{"compound": "sursassite Mn2Al3Si3O11(OH)3", "method": "LAK", "remark": "in its own antiferromagnetic order", "magnetic moment per atom [μ_B/atom]": 0.00}
{"compound": "Ca2N", "space_group": "R-3m", "method": "RPBE, Reuss's bound, as under hydrostatic pressure", "incompressibility [GPa]": 30, "observed": "bulk modulus = 48.9 GPa (powder, synchrotron XRD in a diamond anvil cell without pressure medium)"}
{"compound": "GdB6", "space_group": "Pm-3m", "method": "r2SCANh", "heat of formation [eV/atom]": -0.48}
{"compound": "alpha-Dy2S3", "system": "structure from r2SCAN relaxation", "method": "G₀W₀@r2SCAN", "remark": "4f levels left out", "calculated direct gap E_g^dir [eV]": 1.96, "observed": "band gap = 1.77 eV (orthorhombic)"}
{"compound": "CsSc(SeO3)2", "space_group": "Pnma, #62", "method": "vdW-DF3-opt2", "heat of formation [eV/atom]": -1.89}
{"compound": "NiSO4·H2O", "space_group": "C2/c, #15", "method": "r2SCAN0", "V/N [A^3/atom]": 9.4, "observed": "volume = 9.50 Å³/atom (diffraction)"}
{"compound": "Cs2Hg3S4", "space_group": "Ibam, #72", "method": "vdW-DF3-opt2", "heat of formation [eV/atom]": -0.65}
{"compound": "D022 NbAl3", "method": "RPBE", "heat of formation [eV/atom]": -0.42}
{"compound": "kosmochlor (NaCrSi2O6)", "method": "DFT-PBE", "μ_spin(Cr) [μ_B]": 2.35, "observed": "ordered moment = 2.3 μB (for Cr)"}
{"compound": "orthorhombic Cd2SnO4", "method": "DFT-HSE06", "V/N [A^3/atom]": 12.7, "observed": "volume = 12.51 Å³/atom (diffraction)"}
{"compound": "tetragonal BiOBr", "space_group": "P4/nmm", "method": "PBE+D3", "highest phonon frequency as q → 0 including the nonanalytic term [cm^-1]": 502}
{"compound": "Pd2ZrSn", "space_group": "Fm-3m, #225", "method": "vdW-DF-cx", "heat of formation [eV/atom]": -0.77}